| Formula | Symmetry | Case | Method | Result | experiment |
|---|---|---|---|---|---|
| trigonal GaAl₃P₃As | P3m1, #156 | (112̄0) surface, film thickness 3.9 Å | r²SCAN | electron affinity 3.67 eV | - |
| rhombohedral CdZnSe₂ | R3m, #160 | (112̄0) surface, film thickness 6.2 Å | HSE | theoretical band gap 2.58 eV | bulk CdZnSe2 (alloy, F-43m): band gap 2.1 eV (experimental value quoted from Adachi's 2009 compilation) |